At the PBEsol level, TiTaC [Imma] shows a bulk modulus of 199 GPa.

According to r2SCAN, TcNi3 [Pm-3m] has a net moment of 1.0 μB/atom.

According to optB88-vdW, the (110) surface of RuGe [Pm-3m] (12.7 Å film) (remark: doubtful: it includes the strain energy of another functional's geometry) has a surface energy of 1.2 J/m2.

According to MACE-MPA-0+D3(BJ) (machine-learned potential), the (110) surface of NbP [I41md] (5.9 Å film) has a surface energy of 2.7 J/m2.

At the PBEsol level, a (010) surface slab of CoFe (~12 Å thick ({110} of the parent cubic lattice), outermost Fe replaced by Mn) shows a mean distance to the nearest neighbour of 2.385 Å, a height between the outermost atoms of 10.26 Å and a distance from a replaced site to the nearest atom of the rest of the film of 2.426 Å.

According to HSE06@PBE, a sheet of Mo2S3Se [Pm] (2 layers) has a computed smallest direct gap of 1.803 eV.

According to B3LYP, Te substituting for Se in zinc-blende CdSe [F-43m] (1 in 16) has a computed widest gap near the Fermi level of 2.054 eV and a computed gap between filled and empty levels of 2.054 eV. In the lab, undoped CdSe (zincblende, F-43m) shows a band gap of 1.67 eV.

At the HSE06@PBE level, the (101̄0) surface plane of wurtzite AlP [P6₃mc, no. 186] (16.7 Å thin film) shows a computed smallest direct gap of 2.693 eV. Measurements on bulk AlP (F-43m) find a smallest direct gap of 3.62 eV (experimental value from Madelung's handbook).

At the PET-OMat-S (machine-learned potential) level, neutral antisite Ta on the Nb sublattice (TaNb) in ordered Ta₀.₇₅Nb₀.₂₅ [Fm3̄m, no. 225] (Ta-rich limit, 32-atom supercell) shows a defect formation energy of 0.0 eV.

According to PBEsol, the (010) surface plane of ordered W₀.₄Mo₀.₆ [Fmmm, no. 69] (4.4 Å thin film) has a mean distance to the nearest neighbour of 2.554 Å, a distance between the film's outermost nuclei of 2.091 Å and a shortest distance between two atoms of 2.486 Å.

According to rVV10, a nanosheet of MoSeTe [P3m1, no. 156] (2 ML) (remark: doubtful) has an ionization energy of 5.6 eV.

According to rev-vdW-DF2, a nanosheet of PdSeO₃ [P2₁/m, no. 11] (thickness 1 layer) has a cleavage energy of 0.4 J/m2.

At the PBE level, the (110) surface plane of zinc blende Si₀.₅Ge₀.₅ [F4̄3m, no. 216] (3.9 Å layer with hydrogen surface passivation) shows an ionization energy of 5.0 eV.

At the PET-OMat-S (machine-learned potential) level, ordered KCl₀.₅Br₀.₅ [P4/mmm, no. 123] shows an energy of formation of -2.0 eV/atom.

At the LDA level, the (112̄0) surface plane of Ru₂PtNi [P3m1, no. 156] (6.7 Å thin film) shows a computed band gap of 0.0 eV.

At the PBEsol level, the (100) surface of FeB-type TiSi [Pnma] (9.8 Å film) (remark: doubtful: it includes the strain energy of another functional's geometry) shows a surface energy of 2.5 J/m2.